Calculated properties

compound & space group & functional & remark & average volume per atom [Å³/atom] & experiment \\
\hline
Sc$_{4}$SbTe$_{3}$ & I4/mmm, no. 139 & DFT-PBEsol & - & 24.5 & - \\
CdHg3Se3S & R3m & DFT-PBEsol & - & 27.9 & - \\
Fe$_{2}$P$_{2}$O$_{7}$ (ferrous pyrophosphate) & C2/m, no. 12 & MACE-MPA-0 (machine-learned potential) & doubtful: it relaxed to a cell whose proportions differ from the given one's by over 8% & 11.5 & Fe2P2O7 (P21/c): volume 11.11 Å³/atom (298 K, diffraction) \\
Rh$_{5}$Cu$_{2}$ & Immm, no. 71 & PET-OMAD-S (machine-learned potential) & - & 13.0 & - \\